{"compound": "Rb2SbSeCl5", "space_group": "I4mm", "system": "+1.12% shear deformation between [110] and [001]", "method": "TPSSh", "calculated smallest direct gap [eV]": 1.093, "energy relative to the unstrained cell [meV/atom]": 0.032, "shear stress [GPa]": 0.055}
{"compound": "Sr3Cu2Zn2Sb4", "space_group": "P-3m1", "method": "MACE-MPA-0 (machine-learned potential)", "elastic constant C44 [GPa]": 18.56, "Poisson's ratio (Hill average)": 0.277}
{"compound": "W2SnS5Te", "space_group": "Cm", "method": "PET-MAD-S 1.6+D3(BJ) (machine-learned potential)", "remark": "doubtful: it relaxed to a cell whose proportions differ from the given one's by over 8%; without LO-TO splitting", "highest zone-center phonon [cm-1]": 420}
{"compound": "N", "space_group": "C2/m", "system": "at 1.5 GPa", "experiment": "N2 (Pa-3): optical gap 8.5 eV (film, 6 K, VUV absorption)", "method": "DD-RSH-CAM", "calculated smallest direct gap [eV]": 14.51}
{"compound": "MgPtO3", "space_group": "P6_322", "method": "MACE-MPA-0 (machine-learned potential)", "lowest optical phonon at the zone centre (negative if imaginary) [cm⁻¹]": 150.7}
{"compound": "Ba2Cu3O5", "space_group": "Immm", "method": "SevenNet-0 (machine-learned potential)", "shear modulus (Hill average) [GPa]": 36.24, "Young's modulus (Hill average) [GPa]": 97.23, "Poisson's ratio (Hill average)": 0.342, "longitudinal speed of sound in a polycrystal [km/s]": 4.860, "transverse speed of sound in a polycrystal [km/s]": 2.384, "elastic Debye temperature [K]": 329.2}
{"compound": "ordered Mg0.5Cd0.5Se", "space_group": "P-4m2", "method": "DFT-r2SCAN", "volume [Å³/atom]": 27.5}
{"compound": "D022 VPt3", "system": "ε_[001] = -3%, uniaxial", "method": "MEAM (force field)", "energy relative to the unstrained cell [meV/atom]": 16.46, "uniaxial stress, positive in tension [GPa]": -13.53}
{"compound": "TiV4Nb", "space_group": "F-43m", "method": "DFT-PBEsol", "lowest optical phonon at the zone centre (negative if imaginary) [cm⁻¹]": 147.5}
{"compound": "Ag3HfCl7", "space_group": "Cm", "method": "DFT-r2SCAN", "electron effective mass [m_e]": 1.11}
{"compound": "C3H9ClSn", "space_group": "P21/m", "method": "HSE06+D3", "calculated smallest direct gap [eV]": 6.058}
{"compound": "SnHg3STe3", "space_group": "P3m1", "system": "with the lattice vectors of SnCd3STe3", "method": "DFT-HSE06", "calculated band gap [eV]": 0.00}
{"compound": "gittinsite (CaZrSi2O7)", "method": "MS2", "remark": "doubtful: it includes the strain energy of another functional's geometry", "formation energy [eV/atom]": -3.24}
{"compound": "SnZn7S7Se", "space_group": "P3m1", "method": "DFT-PBEsol", "onset of strong absorption (10 per μm) [eV]": 2.299, "reflectance at 589 nm [%]": 26.80, "refractive index at 589 nm": 3.120, "extinction coefficient at 589 nm": 0.273, "refractive index at 193 nm": 2.194, "extinction coefficient at 193 nm": 2.154}
{"compound": "HgS", "space_group": "Pnma", "experiment": "HgS (α (cinnabar, hexagonal), P3121): band gap 2.0 eV", "method": "r²SCAN+rVV10", "calculated smallest direct gap [eV]": 2.207}
{"compound": "TiN", "space_group": "F-43m", "experiment": "TiN (phase not stated): band gap 0 eV (metallic, no gap)", "method": "DFT-HSE06", "calculated band gap [eV]": 0.00}